With r2SCAN+rVV10, we obtain for the copper manganese telluride Cu$_2$Mn$_3$Te$_4$ (I$\bar{4}$2m) a maximum local moment m$_{max}$ of 4.26 μ_B, a spontaneous magnetization of 0.00 T and an energetic preference for ferromagnetism over the lowest-lying alternative ordering of -230 meV per magnetic atom. Calculations on Ti2Nb3Fe10Sn5 (I4/mmm) with r2SCAN yield a maximum local moment m$_{max}$ of 2.17 μ_B, a spontaneous magnetization of 0.00 T and a modulus of the electron spin polarization P(E$_F$) of 0.00 %. Calculations on the calcium iron oxide CaFeO$_3$ (R$\bar{3}$c) with r2SCAN+U yield a maximum local moment m$_{max}$ of 3.50 μ_B, a spontaneous magnetization of 0.87 T, a modulus of the electron spin polarization P(E$_F$) of 100 % and an energetic preference for ferromagnetism over the lowest-lying alternative ordering of 11 meV per magnetic atom. In experiments on CaFeO3 (Pnma), the ordered moment is 3.5 μB (for Fe, the larger of two Fe moments, in a spiral model, at 15 K, by neutron diffraction, on a powder). With r2SCAN, we obtain for Ti$_4$CrFeC$_4$H$_2$ (P4mm) a maximum local moment m$_{max}$ of 2.25 μ_B, a spontaneous magnetization of 0.00 T, a modulus of the electron spin polarization P(E$_F$) of 0.00 % and an energetic preference for ferromagnetism over the lowest-lying alternative ordering of -95 meV per magnetic atom. With r2SCAN+rVV10, we obtain for La2CoSb3 (P-1) a maximum local moment m$_{max}$ of 1.67 μ_B, a spontaneous magnetization of 0.00 T, a modulus of the electron spin polarization P(E$_F$) of 0.00 % and an energetic preference for ferromagnetism over the lowest-lying alternative ordering of -89 meV per magnetic atom. With r2SCAN, we obtain for ZrVZn intermetallic (Imma) a maximum local moment m$_{max}$ of 1.65 μ_B, a spontaneous magnetization of 0.00 T, a modulus of the electron spin polarization P(E$_F$) of 0.00 % and an energetic preference for ferromagnetism over the lowest-lying alternative ordering of -47 meV per magnetic atom. With r2SCAN, we obtain for Ti$_3$Mn intermetallic (Fm$\bar{3}$m) a maximum local moment m$_{max}$ of 3.39 μ_B, a spontaneous magnetization of 0.22 T and a modulus of the electron spin polarization P(E$_F$) of 74 %. With r2SCAN, we obtain for Sc2Fe3Si3 (P4/nmm) a maximum local moment m$_{max}$ of 2.27 μ_B, a spontaneous magnetization of 0.00 T, a modulus of the electron spin polarization P(E$_F$) of 0.00 % and an energetic preference for ferromagnetism over the lowest-lying alternative ordering of -9 meV per magnetic atom. Calculations on the silver cadmium iron telluride AgCd$_2$FeTe$_4$ (I$\bar{4}$2m) with r2SCAN+rVV10 yield a maximum local moment m$_{max}$ of 3.56 μ_B, a spontaneous magnetization of 0.00 T and an energetic preference for ferromagnetism over the lowest-lying alternative ordering of -99 meV per magnetic atom. Calculations on Ni$_3$Si$_4$O$_{12}$ (P$\bar{1}$) with r2SCAN+U+rVV10 yield a maximum local moment m$_{max}$ of 1.73 μ_B, a spontaneous magnetization of 0.00 T and an energetic preference for ferromagnetism over the lowest-lying alternative ordering of -12 meV per magnetic atom. With r2SCAN, we obtain for YCoZn$_4$ intermetallic (P$\bar{6}$m2) a maximum local moment m$_{max}$ of 1.53 μ_B, a spontaneous magnetization of 0.00 T, a modulus of the electron spin polarization P(E$_F$) of 0.00 % and an energetic preference for ferromagnetism over the lowest-lying alternative ordering of -24 meV per magnetic atom. With r2SCAN+rVV10, we obtain for the cobalt titanium tungsten sulfide CoTiW$_2$S$_6$ (P3m1) a maximum local moment m$_{max}$ of 1.41 μ_B, a spontaneous magnetization of 0.00 T, a modulus of the electron spin polarization P(E$_F$) of 0.00 % and an energetic preference for ferromagnetism over the lowest-lying alternative ordering of -58 meV per magnetic atom. Calculations on Fe12V5O26(PO4) (C2) with r2SCAN+U yield a maximum local moment m$_{max}$ of 3.97 μ_B. With r2SCAN+U, we obtain for FePO$_4$ (P$\bar{1}$) a maximum local moment m$_{max}$ of 3.38 μ_B, a spontaneous magnetization of 0.00 T and an energetic preference for ferromagnetism over the lowest-lying alternative ordering of -3 meV per magnetic atom. Measurements on FePO4 (Pnma) find an ordered moment of 4.15 μB (for Fe, at 2 K, by neutron diffraction, on a powder). Calculations on the manganese iridium copper antimonide Mn$_2$IrCuSb$_2$ (I$\bar{4}$2d) with r2SCAN yield a maximum local moment m$_{max}$ of 4.01 μ_B, a spontaneous magnetization of 0.84 T, a modulus of the electron spin polarization P(E$_F$) of 59 % and an energetic preference for ferromagnetism over the lowest-lying alternative ordering of 104 meV per magnetic atom. With r2SCAN+U, we obtain for the copper palladium oxide Cu$_3$PdO$_4$ (Pmmm) a maximum local moment m$_{max}$ of 0.66 μ_B, a spontaneous magnetization of 0.00 T and an energetic preference for ferromagnetism over the lowest-lying alternative ordering of -42 meV per magnetic atom. Calculations on BaGa2MoS6 (P1) with r2SCAN (remark: the magnetic order is undecided) yield a maximum local moment m$_{max}$ of 0.28 μ_B, a spontaneous magnetization of 0.00 T, a modulus of the electron spin polarization P(E$_F$) of 43 % and an energetic preference for ferromagnetism over the lowest-lying alternative ordering of 3 meV per magnetic atom. Calculations on CeFe3CoGe (P3m1) with r2SCAN+rVV10 yield a maximum local moment m$_{max}$ of 2.68 μ_B, a spontaneous magnetization of 0.00 T and a modulus of the electron spin polarization P(E$_F$) of 0.00 %. With HSE06, we obtain for the yttrium copper oxide Y$_2$CuO$_4$ (P2$_1$/c) a maximum local moment m$_{max}$ of 0.66 μ_B, a spontaneous magnetization of 0.00 T and an energetic preference for ferromagnetism over the lowest-lying alternative ordering of -131.4 meV per magnetic atom. Calculations on Sr$_5$Bi$_6$NiO$_{12}$Br$_6$ (Amm2) with r2SCAN+rVV10 yield a maximum local moment m$_{max}$ of 1.59 μ_B, a spontaneous magnetization of 0.00 T and an energetic preference for ferromagnetism over the lowest-lying alternative ordering of -18 meV per magnetic atom. Calculations on HfFe$_2$Co$_2$Al$_8$ intermetallic (C2/m) with r2SCAN yield a maximum local moment m$_{max}$ of 2.07 μ_B, a spontaneous magnetization of 0.00 T, a modulus of the electron spin polarization P(E$_F$) of 0.00 % and an energetic preference for ferromagnetism over the lowest-lying alternative ordering of -8 meV per magnetic atom. Calculations on Sc2Co3Ni5 (P3m1) with r2SCAN (remark: the magnetic order is undecided) yield a maximum local moment m$_{max}$ of 1.95 μ_B, a spontaneous magnetization of 0.57 T, a modulus of the electron spin polarization P(E$_F$) of 48 % and an energetic preference for ferromagnetism over the lowest-lying alternative ordering of 19 meV per magnetic atom. With r2SCAN, we obtain for CsNi$_3$Ag$_5$ intermetallic (P4/nmm) (remark: the magnetic order is undecided) a maximum local moment m$_{max}$ of 0.81 μ_B, a spontaneous magnetization of 0.14 T, a modulus of the electron spin polarization P(E$_F$) of 40 % and an energetic preference for ferromagnetism over the lowest-lying alternative ordering of 0.0 meV per magnetic atom. With r2SCAN, we obtain for Co$_3$NiPt$_5$ intermetallic (I4mm) a maximum local moment m$_{max}$ of 2.23 μ_B, a spontaneous magnetization of 0.86 T, a modulus of the electron spin polarization P(E$_F$) of 63 % and an energetic preference for ferromagnetism over the lowest-lying alternative ordering of 8 meV per magnetic atom.